{"formula": "Ti16GaSi31", "sg": "C2", "xc": "r2SCAN", "heat of formation [eV/atom]": -0.5}
{"formula": "rhombohedral NaScS2", "sg": "R-3m, #166", "xc": "r2SCAN", "ρ_calc [g/cm³]": 2.74, "energy relative to competing phases [meV/atom]": -169, "E_coh per atom [eV/atom]": 4.77}
{"formula": "orthorhombic Mg2SnGeN4", "sg": "Pmn21, #31", "xc": "r2SCAN", "heat of formation [eV/atom]": -0.6}
{"formula": "orthorhombic NbWB2", "sg": "Amm2, #38", "xc": "r2SCAN+rVV10", "ρ_calc [g/cm³]": 11.50, "energy relative to competing phases [meV/atom]": -11, "E_coh per atom [eV/atom]": 7.59, "density of states at the Fermi level [per eV per atom]": 0.36}
{"formula": "Gd2Os", "sg": "P21/m", "case": "(001) surface", "xc": "r2SCAN+rVV10", "surface energy [J/m^2]": 1.1}
{"formula": "chalcopyrite magnesium silicon arsenide", "sg": "I-42d, #122", "xc": "evGW0 from r2SCAN", "E_g^dir (evGW₀) [eV]": 2.17, "measured": "band gap 1.83 eV"}
{"formula": "triclinic Y3CuO6", "sg": "P-1, #2", "case": "neutral O vacancy", "xc": "r2SCAN", "net moment change per monovacancy (ΔM_vac) [Bohr magnetons]": 2}
{"formula": "Hf4AlC2N", "sg": "P63/mmc", "xc": "r2SCAN", "mean atomic volume [A^3/atom]": 14}